DFT results

compound  symmetry  system  functional  remark  result  experiment
C16 Zr2Ni  I4/mcm  +1.5% biaxial strain in the (100) plane  r2SCAN meta-GGA  -  density of states within about 0.2 eV of the Fermi level 0.941 states/eV per atom; energy relative to the unstrained cell 2.480 meV/atom; mean in-plane stress, positive in tension 1.403 GPa  -
orthorhombic B4AsSb3  Amm2, orthorhombic  -  DFT (PBEsol)  -  lowest optical phonon at the zone centre (negative if imaginary) 93.86 cm⁻¹  -
NiTiO3  R3c  -1% biaxial strain in the (0001) plane  r2SCAN meta-GGA  -  largest spin moment on one atom 1.590 μB; energy relative to the unstrained cell 2.339 meV/atom; mean in-plane stress, positive in tension -3.501 GPa  unstrained NiTiO3 (R-3): ordered moment = 2.25 μB (powder, for Ni, neutron diffraction)
orthorhombic AlInZnO4  Imma, orthorhombic  -  PBE+D3(BJ)  doubtful: it includes the strain energy of another functional's geometry  energy of formation -2.0 eV/atom  -
rhombohedral ordered CoGa0.6Al0.4  R-3m, rhombohedral  -  DFT (PBE)  -  density of states at the Fermi level 0.565 states/eV per atom  -
orthorhombic CaBr2  -  (100) biaxial strain, ε = +1.2%  DFT (PBEsol)  -  longest distance from Ca to its first shell of neighbours 2.895 Å; strain normal to the (100) plane -1.419 %  -
trigonal AlGa3In2N6  P3m1, trigonal  (11-20) biaxial strain, ε = +1.6%  PBE+D3  -  hole mass (harmonic mean over directions) 0.300 m_e  -
BiSbSe3  -  2D slab, strained -2% along both in-plane axes  HSE06 hybrid DFT  doubtful  electron affinity 4.4 eV  -
orthorhombic NbYSe4  Cmc2_1, orthorhombic  at a pressure of 1.5 GPa  PET-OMat-S (machine-learned potential)  -  volume 25 Å³/atom  -
tetragonal FeTa2Hf  P4/mmm, tetragonal  -  r2SCAN meta-GGA  -  density of states within about 0.2 eV of the Fermi level 0.753 states/eV per atom; mean Fermi velocity 4.284 10⁵ m/s; spin polarisation near the Fermi level -2.30 %; largest spin moment on one atom 1.437 μB  -
tetragonal AlScY2O6  P4/mmm, tetragonal  -  DFT (PBE)  -  density 4.932 g/cm³; mean distance to the nearest neighbour 2.048 Å; lattice constant a 3.897 Å; lattice constant c 7.663 Å; mean distance from the Y site to its 12 nearest neighbours 2.741 Å  -
orthorhombic CuSnCd2O4  Pmm2, orthorhombic  -  MACE-MPA-0 (machine-learned potential)  -  volume 15 Å³/atom  -
monoclinic Sn2Ge3S2Te3  Cm, monoclinic  uniaxial strain ε = -1.6% along [010]  PBE0@PBE  -  computed band gap 1.2 eV  -
bcc Ta  -  -  DFT (PBE)  -  density of states within about 0.2 eV of the Fermi level 1.351 states/eV per atom; mean Fermi velocity 5.872 10⁵ m/s; shear modulus (Hill average) 65.30 GPa; Young's modulus (Hill average) 176.3 GPa; elastic constant C11 264.8 GPa; elastic constant C12 161.7 GPa  shear modulus = 68.9 GPa, Young's modulus = 185.7 GPa (bcc, polycrystal, 298 K), C11 = 267 GPa (bcc), C12 = 161 GPa (single crystal, 300 K)
wurtzite GaP  P6_3mc, hexagonal  +2.4% axial strain along [11-20] at fixed cross-section  PET-OMAD-S (machine-learned potential)  -  energy relative to the unstrained cell 4.895 meV/atom; uniaxial stress, positive in tension 3.206 GPa  -
Pb6C5Ge  P31m  -  PBE+D3(BJ)  -  density of states within about 0.4 eV of the Fermi level 0.072 states/eV per atom  -